formula; space group; method; remark; result; experiment
calcium boride; Pm-3m; B3LYP; -; calculated bandgap energy 0.93 eV; band gap = 1.15 eV (cubic hexaboride, single crystal, ARPES combined with RIXS and x-ray absorption)
orthorhombic copper metagermanate; -; DFT (LDA); -; spin moment per Cu atom 0.51 Bohr magnetons; -
zircon erbium vanadate; -; DFT-r2SCAN; -; cell volume per atom 12.9 A^3/atom; volume = 13.17 Å³/atom (diffraction)
Mg7Si4O14(OH)2; C2; DFT-PBE; -; cell volume per atom 9.6 A^3/atom; Mg7Si4O14(OH)2 (Pmma): volume = 9.28 Å³/atom (diffraction)
rock-salt europous oxide; -; HSEsol; -; lattice parameter a 5.056 Å; a = 5.143 Å (fcc, 298 K)
wurtzite AlN; P63mc; revPBE; the highest polar mode's; Γ-point TO mode frequency 639 cm-1; zone-centre TO phonon = 673 cm⁻¹ (single crystal, 298 K, E1, Raman spectroscopy)
Li2ZrF6; P-31m; optB88-vdW; without LO-TO splitting; maximum zone-center phonon frequency (no LO-TO splitting) 566 cm-1; -
thallium arsenic selenide; R3m; r2SCAN0; -; "elastic tensor component C33 23.9 GPa; elastic tensor component C44 6.3 GPa; elastic tensor component C66 6.5 GPa"; C33 = 37.2 GPa (acoustic velocity), C44 = 8.15 GPa (acoustic velocity)
orthorhombic La-4310; Cmce; BEEF-vdW; in its own antiferromagnetic order; magnetic moment per atom 0.00 μB per atom; -
C15 LuFe2; -; vdW-DF-cx; -; cell volume per atom 14.4 A^3/atom; -
PbF2; Fm-3m; r2SCAN0; without LO-TO splitting; maximum zone-center phonon frequency (no LO-TO splitting) 251 cm-1; highest zone-centre phonon = 257 cm⁻¹ (300 K, Raman scattering)
gallium chloride; C2/m; HSE06+D3; -; calculated minimum direct band gap 5.68 eV; -
Y-124 (Y-124); -; vdW-DF2; -; spin moment per Cu atom 0.00 Bohr magnetons; -
Bi2Ga4O9; Pbam; r2SCANh; -; K_0 108 GPa; bulk modulus = 102 GPa (synchrotron powder XRD in diamond anvil cell)
awaruite (FeNi3); -; DFT (LDA); -; formation enthalpy -0.03 eV per atom; -
tetragonal dimanganese boride; I4/mcm; r2SCAN+D4; -; formation enthalpy -0.32 eV per atom; formation enthalpy = -91.6 kJ/mol (tetragonal, 298 K)